DFT results

BLYP predicts that hexagonal ZnTe in #186 has a GH of 18.43 GPa, a Young's modulus (Voigt–Reuss–Hill average) of 47.61 GPa, a single-crystal elastic constant C11 of 67.44 GPa, a single-crystal elastic constant C12 of 29.12 GPa and a single-crystal elastic constant C13 of 18.94 GPa. As measured, ZnTe (F-43m) has a shear modulus of 23.4 GPa and a Young's modulus of 61.1 GPa.

MACE-MPA-0 (machine-learned potential) gives Ba₃HfZr₂O₉ in #123 a GH of 89.05 GPa, a Young's modulus (Voigt–Reuss–Hill average) of 223.7 GPa, a ν_VRH of 0.256, a polycrystalline P-wave velocity of 6.384 km/s, a transverse sound velocity vt of the polycrystalline aggregate of 3.656 km/s and a ΘD (elastic) of 487.8 K.